Computed values

Calculations on a freestanding sheet of Nb1 S2 Te2 W1 (space group Cm) (1 layer) with r2SCAN+D3(BJ) yield an avg. NN distance r_NN of 2.525 Å, a vertical distance between the top and bottom atoms of 3.375 Å, a length of lattice vector a of 3.447 Å and a cell length b of 5.980 Å.
With r2SCAN+SOC, we obtain for neutral antisite W on the Ta sublattice (next to 4 Mo, 6 Ta and 4 W) in Mo2 Ta3 W1 (space group Amm2) (24-atom cell, from the pure elements) (remark: doubtful: it includes the strain energy of another functional's geometry) a defect formation enthalpy ΔH_f of 0.04 eV.
Calculations on a Ga-on-Al substitution in α-aluminium trifluoride (space group R3̄c) (1 in 8) with r2SCAN meta-GGA (remark: doubtful) yield an energy of substitution of 4.12 eV.
With PET-OMat-S (machine-learned potential), we obtain for the neutral Si vacancy in C2 Si1 Sn1 (space group P4̄m2) (32-atom cell, from the pure elements) a defect formation enthalpy ΔH_f of 7.31 eV.
With DFT (PBEsol), we obtain for As2 In4 N1 P1(112̄0) (space group R3m) (4.1 Å film) an electron affinity of 3.81 eV.
In the lab, CdGeP2 (I-42d) shows a volume of 22.15 Å³/atom (diffraction). Calculations on chalcopyrite cadmium germanium diphosphide (space group I4̄2d) with PET-MAD-S 1.6 (machine-learned potential) yield a volume of 22.5 Å³/atom.
Calculations on Na3Cl2Br (space group I4/mmm) with PBE0@PBE yield a computed smallest direct gap of 6.703 eV.
With RPBE, we obtain for neutral interstitial H in Al1 B1 N2 (space group Pmc2₁) (64-atom cell) a net spin magnetisation per cell of 1 μ_B and a largest atomic spin magnetic moment of 0.267 μ_B.
Calculations on indium mononitride(110) (space group F4̄3m) (14.3 Å film) with r2SCAN+rVV10 (remark: doubtful: it includes the strain energy of another functional's geometry) yield a surface formation energy of 1.66 J/m^2.
Calculations on neutral interstitial C in wurtzite zinc monoselenide (space group P6₃mc) (36-atom cell, Zn-rich) with PBE+D3 (remark: doubtful: it includes the strain energy of another functional's geometry) yield a defect formation enthalpy ΔH_f of 5.34 eV.
Calculations on a P-on-S substitution (site 2 of 5) in Mg1 S5 Zn4 (space group R3m) (6.67% P) with r2SCAN meta-GGA yield a length of lattice vector a of 3.856 Å, a unit-cell parameter c of 47.62 Å, an average bond length at the dopant site (4 nearest neighbors) of 2.445 Å and a relative change in mean atomic volume of 0.603 %.
With DFT (PBEsol), we obtain for Lu1 O7 Si2 Y1 (space group C2) a length of lattice vector a of 6.798 Å, a cell length b of 8.884 Å and a unit-cell parameter c of 4.732 Å.
Calculations on BaSrF2ClI (space group Pm) with WC yield a computed VBM–CBM gap of 4.30 eV.
Calculations on Pd1 Th1 (space group Pnma) with r2SCAN meta-GGA yield a DOS near E_F (about ±0.2 eV) of 0.823 states/eV per atom.
Experimentally, WSSe (P3m1) has an optical gap of 1.84 eV (film, 1 layer, photoluminescence band centre). With HSE06 hybrid DFT, we obtain for 2H-WSSe a computed VBM–CBM gap of 1.47 eV.
With SevenNet-l3i5 (machine-learned potential), we obtain for TiAl3O6 (space group R3) a volume of 9.3 Å³/atom.
With vdW-DF-cx, we obtain for HfW2GeO8 (space group Immm) a volume of 11.1 Å³/atom.
Calculations on a sheet of TiSnSSe3 (space group Cm) (1 layer) with PBE+D3(BJ) yield a cleaving energy of 0.38 J/m^2.
With r2SCAN meta-GGA, we obtain for neutral antisite In on the As sublattice in As1 B1 In2 P2 (space group I4̄m2) (30-atom cell) (remark: doubtful) a DOS near E_F (about ±0.4 eV) of 0.230 states/eV per atom.
Calculations on Hf1 O4 Sn1(110) (space group I4₁md) (7.2 Å film) with DFT (PBEsol) yield a surface formation energy of 1.38 J/m^2.
Calculations on Al3 In1 N4 (space group P3m1) with HSEsol yield a computed smallest direct gap of 2.559 eV.
With DFT (PBE), we obtain for Li4Ga4Al2SnGe (space group Cm) (remark: doubtful: it includes the strain energy of another functional's geometry) an E_form of -0.20 eV per atom.
Calculations on C1 N7 Zr8 (space group C2/m) with optB88-vdW yield a DOS near E_F (about ±0.4 eV) of 0.305 states/eV per atom.
With DFT (PBEsol), we obtain for zinc blende aluminium nitride(110) (10.8 Å film) a surface formation energy of 2.43 J/m^2.
With HSE06@PBE, we obtain for B1 strontium monosulfide(001) (12.0 Å film) an electron affinity of 1.71 eV.
Calculations on Ag1 Co1(112̄0) (space group R3̄m) (6.8 Å film) with revPBE yield a DOS near E_F (about ±0.2 eV) of 1.073 states/eV per atom, a spin polarization near the Fermi level of -67.21 % and a largest atomic spin magnetic moment of 1.952 μ_B.
Experimentally, undoped SiO2 (phase not stated) has a band gap of 9.0 eV (300 K). Calculations on a Sn-on-Si substitution (site 2 of 2) in coesite (silicon(IV) oxide) (1 in 8) with DFT-LDA yield a computed widest gap in the density of states around E_F of 3.595 eV and a computed ε(lowest unoccupied) − ε(highest occupied) of 3.595 eV.
With RPBE+D3, we obtain for a (010)-cut slab of Al2 Ga1 P3 (about 12 Å thick ({110} on the underlying cubic axes), with Sb for the outermost P) an electron affinity of 3.94 eV.
With DFT (PBE), we obtain for Co1 Mo1 Ta2(110) (space group Fm3̄m) (8.9 Å film) a work function of 4.58 eV.
With PBE+D3(BJ), we obtain for Se substituting for S (site 3 of 4) in WMo3S8 (space group Pmm2) (1 in 16) an energy of substitution of 0.58 eV.
Experiment gives bulk Tl3AsSe3 (R3m) a band gap of 1.3 eV. Calculations on thallium arsenic selenide(112̄0) (space group R3m) (14.6 Å film) with HSE06@PBE yield a computed VBM–CBM gap of 1.34 eV.
Calculations on Ag1 Al1 (space group R3̄m) with DFT (PBE) (remark: doubtful) yield a mean magnitude of the group velocity on the Fermi surface of 8.520 10⁵ m/s.